Simulation summary

* BeInAsTe [P3m1]: r2SCAN+rVV10 volume 25 Å³/atom
* As2Te2Se [P21]: r2SCAN+rVV10 volume 29 Å³/atom
* orthorhombic LiGaAl2O5 [Ima2]: r²SCAN volume 10 Å³/atom
* rhombohedral BaSn2Sb2 [R-3m]: r2SCAN+rVV10 volume 34 Å³/atom
* orthorhombic BaCu2O4 [Fmmm]: HSE06+D3 volume 15 Å³/atom
* orthorhombic K2SnP2 [Ibam]: r2SCAN+rVV10 volume 31 Å³/atom
* wurtzite CdSe [P6_3mc]: r2SCAN+rVV10 volume 28 Å³/atom; vs expt.: volume = 28.05 Å³/atom (diffraction)
* cubic Sc3ZrON3 [Pm-3m]: GGA-PBEsol volume 11 Å³/atom
* C10H17 [P-1]: r2SCAN+rVV10 volume 7 Å³/atom
* orthorhombic Cs3AgZnGaSb3 [Pmn2_1]: HSE06+D3 volume 31 Å³/atom
* InO [I4/mmm]: r²SCAN volume 18 Å³/atom
* tetragonal PdAu2Be3 [P4mm]: r²SCAN volume 12 Å³/atom
* orthorhombic Cs2SnP2 [Ibam]: r2SCAN+rVV10 volume 37 Å³/atom
* hexagonal InZr4N3 [P6_3/mmc]: r²SCAN volume 15 Å³/atom
* rhombohedral CaFe3NiP12 [R-3]: r²SCAN volume 14 Å³/atom
* rhombohedral BiSnTe3 [R-3]: r2SCAN+rVV10 volume 36 Å³/atom
* monoclinic Ca3Sc2S5 [C2/m]: r2SCAN+rVV10 volume 20 Å³/atom
* TeSe2O6 [P21]: r2SCAN+rVV10 volume 15 Å³/atom
* rhombohedral Y4Rh3PtSbTe3 [R3m]: r2SCAN+rVV10 volume 23 Å³/atom
* monoclinic CAsOF7 [P2_1/c]: rev-vdW-DF2 volume 14 Å³/atom
* tetragonal GeSeS [P4_2mc]: vdW-DF-cx volume 23 Å³/atom
* orthorhombic Mn5SiO12 [Cmmm]: r2SCAN+U volume 9 Å³/atom
* monoclinic CdAs2 [P2_1/c]: r2SCAN+rVV10 volume 27 Å³/atom
* rhombohedral KAgIn2Se4 [R-3m]: r2SCAN+rVV10 volume 24 Å³/atom
* trigonal NaLa2BiSe2 [P-3m1]: rev-vdW-DF2 volume 31 Å³/atom
* hexagonal KCu2ScB2S6 [P6_3/m]: HSE06 volume 22 Å³/atom
* monoclinic AgVO3 [Pm]: r2SCAN+U volume 12 Å³/atom; vs expt.: AgVO3 (C2/c): volume = 14.08 Å³/atom (diffraction)
* orthorhombic PtI2 [Cmce]: r²SCAN volume 37 Å³/atom
* orthorhombic MgPdSn [Pnma]: r²SCAN volume 20 Å³/atom
* LiAlSiTe4 [I-4]: r²SCAN volume 31 Å³/atom
* Zn16Zr15TiN32 [Pm]: r²SCAN volume 13 Å³/atom
* rhombohedral Ge2TeSe [R3m]: rev-vdW-DF2 volume 25 Å³/atom